1. Nb5Mo4Fe (space group P4/mmm): SevenNet-l3i5 (machine-learned potential) (remark: without LO-TO splitting) highest-frequency Γ mode without LO–TO splitting 196 1/cm
2. NiRu3Co2 (space group Amm2): SevenNet-l3i5 (machine-learned potential) bulk modulus K 236 GPa
3. InGaAl5Sb7 (space group R3m): DFT-HSE06 elastic stiffness coefficient c33 107.8 GPa, elastic stiffness coefficient c44 27.94 GPa, Hill-averaged Poisson ratio 0.255, empirically estimated Vickers hardness 4.766 GPa, polycrystalline P-wave velocity 4.556 km/s, polycrystalline shear wave velocity 2.613 km/s
4. rhombohedral Mg2ScVO6 (space group R3, rhombohedral): SevenNet-l3i5 (machine-learned potential) volume per atom 10.8 Å³ per atom
5. triclinic C14H4Te12 (space group P-1, triclinic): HSE06+D3 calculated lowest direct bandgap 1.220 eV
6. orthorhombic NbCo2Al6 (space group Fmmm, orthorhombic): DFT-r2SCAN volume per atom 14.0 Å³ per atom
7. β-TaNO (space group P21/c), at 15 GPa: DFT-HSE06 longest Ta–X distance (X = first-shell neighbor) 2.132 Å, ΔV/V -4.492 %
8. monoclinic Pd3NiGe4 (space group Pm, monoclinic): DFT-r2SCAN average Pd-site bond length (10 nearest neighbors) 2.716 Å
9. In4CuO7 (space group C2/m): HSE12s near-Fermi-level density of states (DOS, window half-width ≈ 0.4 eV) 0.067 states/eV per atom
10. orthorhombic Ba2CuO3 (space group Immm, orthorhombic), (001) biaxial strain, ε = +3.6%: SCAN near-Fermi-level density of states (DOS, window half-width ≈ 0.2 eV) 0.115 states/eV per atom, strain energy Es 18.46 meV/atom, average in-plane stress (tensile positive) 4.748 GPa
11. tetragonal HfZrNi2Si4 (space group P4mm, tetragonal), P = 4 GPa: DFT-r2SCAN volume per atom 14.6 Å³ per atom
12. monoclinic Zr2S3 (space group C2/m, monoclinic), under uniaxial strain of -2.25% in the [100] direction: DFT (LDA) near-Fermi-level density of states (DOS, window half-width ≈ 0.2 eV) 0.468 states/eV per atom
13. C4H4GaI3N2 (space group P-1), at 2 GPa: r2SCAN+D3(BJ) a-axis length 6.869 Å, cell parameter along the b axis 8.960 Å, unit-cell edge length c 9.000 Å, ρ 3.695 g/cm3, mean NN distance 1.489 Å, shortest N–X distance (X in the first shell) 1.330 Å [expt.: C4H4GaI3N2 (P-1): a = 7.149, b = 9.399, c = 9.517 Å (single crystal, 123 K, single-crystal X-ray diffraction, on the paper's own axes)]
14. orthorhombic RaAg2SiS4 (space group I222, orthorhombic), +1.2% [010]/[001] shear strain: DFT-PBEsol calculated VBM–CBM gap 0.90 eV
15. hexagonal LaYNi4Ga2 (space group P-6m2, hexagonal), (0001) biaxial strain, ε = +3.6%: DFT-r2SCAN near-Fermi-level density of states (DOS, window half-width ≈ 0.2 eV) 0.579 states/eV per atom, strain energy Es 26.36 meV/atom, average in-plane stress (tensile positive) 6.826 GPa
16. orthorhombic AgF2 (space group Cmce, orthorhombic), (010) biaxial strain, ε = +1%: rVV10 near-Fermi-level density of states (DOS, window half-width ≈ 0.2 eV) 0.620 states/eV per atom, strain energy Es 1.101 meV/atom, average in-plane stress (tensile positive) 1.301 GPa
17. rhombohedral Au2Pb5 (space group R-3m, rhombohedral), P = 1.5 GPa: DFT-r2SCAN near-Fermi-level density of states (DOS, window half-width ≈ 0.2 eV) 0.503 states/eV per atom
18. cubic Rb4MoS4 (space group P-43m, cubic): SevenNet-l3i5 (machine-learned potential) lowest ω_opt(Γ) (< 0 if imaginary) 18.36 1/cm
19. hexagonal CrSnO2 (space group P63/mmc, hexagonal), ↑↓↑↓ spin order: DFT-PBEsol mean NN distance 2.080 Å
20. ScCoC (space group P42/mmc), spins ferromagnetic: WC near-Fermi-level density of states (DOS, window half-width ≈ 0.4 eV) 0.653 states/eV per atom, spin polarisation of the electronic states near the Fermi level -8.12 %
21. PtCo2CuRuAl5 (space group Cm): DFT-r2SCAN a-axis length 12.01 Å, cell parameter along the b axis 4.008 Å, unit-cell edge length c 6.869 Å, ρ 7.344 g/cm3, mean NN distance 2.442 Å, β (conventional cell) 123.1 degrees
22. orthorhombic Co2Ir2NiAg (space group Amm2, orthorhombic), parallel (FM) spin order: DFT (LDA) calculated VBM–CBM gap 0.00 eV
23. orthorhombic Mn2FePd6 (space group Fmmm, orthorhombic): DFT-r2SCAN (remark: not the ground state) calculated VBM–CBM gap 0.00 eV
24. monoclinic MnRuSi2 (space group P21, monoclinic): DFT-PBEsol net magnetic moment μ 0.22 Bohr magnetons per atom
25. rhombohedral Gd2C (space group R-3m, rhombohedral), -3% [0001] uniaxial strain, lateral dimensions fixed: PBEsol+SOC near-Fermi-level density of states (DOS, window half-width ≈ 0.2 eV) 0.639 states/eV per atom, max. atomic spin moment ms 6.950 μB, maximum absolute site-resolved orbital moment m_orb 0.006 μB
26. monoclinic La3Pt3InGaSn (space group Pm, monoclinic), (100) biaxial strain, ε = -4.5%: DFT-PBEsol near-Fermi-level density of states (DOS, window half-width ≈ 0.2 eV) 0.543 states/eV per atom, strain energy Es 51.55 meV/atom, average in-plane stress (tensile positive) -8.547 GPa
27. tetragonal Hf3Au5 (space group P4/mmm, tetragonal): DFT-r2SCAN a-axis length 3.517 Å, unit-cell edge length c 11.99 Å, ρ 17.02 g/cm3, mean NN distance 2.884 Å
28. tetragonal MnCo3Pt2Ni2 (space group P-4m2, tetragonal), P = 8 GPa: r2SCAN+rVV10 near-Fermi-level density of states (DOS, window half-width ≈ 0.2 eV) 0.552 states/eV per atom, spin polarisation of the electronic states near the Fermi level -50.26 %, max. atomic spin moment ms 3.691 μB
29. trigonal Au4Ga3Bi3 (space group P3m1, trigonal), (0001) biaxial strain, ε = +1%: MACE-MPA-0 (machine-learned potential) strain energy Es 0.644 meV/atom, average in-plane stress (tensile positive) 0.437 GPa
30. C2H12Ga2N2 (space group P21/c), +0.75% shear strain between [001] and [010]: r2SCAN+D3(BJ) electron band mass 1.02 mₑ
31. Mg2TiAl (space group P4/mmm): DFT-PBEsol elastic stiffness coefficient c13 42.17 GPa, elastic stiffness coefficient c33 133.0 GPa, elastic stiffness coefficient c44 66.97 GPa, Hill-averaged Poisson ratio 0.234
32. KNi2Te2 (space group I4/mmm): DFT-r2SCAN (remark: without LO-TO splitting) highest-frequency Γ mode without LO–TO splitting 214 1/cm